First-principles data

- WTe2, sheet: HSE06 hybrid DFT calculated band gap Eg 1.70 eV
- epsilon-FeSi (space group P213): HSE06 hybrid DFT calculated band gap Eg 1.49 eV; vs expt.: band gap = 0.06 eV (cubic, single crystal, electrical resistivity)
- CdSnTe2(11-20) surface (space group R-3m, #166), 4.4 Å thin film: DFT-LDA calculated band gap Eg 0.77 eV
- In3P2Sb(010) surface (space group Imm2, #44), 6.4 Å thin film: HSE06 hybrid DFT calculated band gap Eg 0.68 eV